DFT results

1. ordered Sn₀.₁Ge₀.₃Si₀.₆ (Imm2, no. 44): Hartree-Fock (remark: doubtful) calculated smallest direct gap 6.147 eV
2. CuCd2GaSe4 (I-4), -3.6% biaxial strain in the (110) plane: HSE calculated smallest direct gap 1.167 eV, energy relative to the unstrained cell 20.01 meV/atom, mean in-plane stress, positive in tension -3.525 GPa
3. Li₂InAlS₂Se₂ (C2, no. 5): GGA-PBEsol calculated smallest direct gap 2.474 eV
4. Ga₃Al₂AsSb₄ (Imm2, no. 44), -1.5% [010] uniaxial strain: HSEsol calculated smallest direct gap 0.907 eV
5. Ba₂BiNbO₆ (C2/m, no. 12), +0.8% [001] uniaxial strain: AM05 calculated smallest direct gap 2.075 eV; vs measured: Ba2BiNbO6 (double perovskite, R-3): smallest direct gap 3.24 eV (film, UV-vis transmission and reflection)
6. Cu2CdSnS2Se2 (C2), +0.75% biaxial strain in the (001) plane: M06-2X calculated smallest direct gap 3.650 eV
7. SiTiN₂O (I4mm, no. 107): HSE calculated smallest direct gap 3.467 eV
8. In2Al3N5 (R-3m), +2% uniaxial strain along [11-20]: GGA-PBEsol calculated smallest direct gap 2.284 eV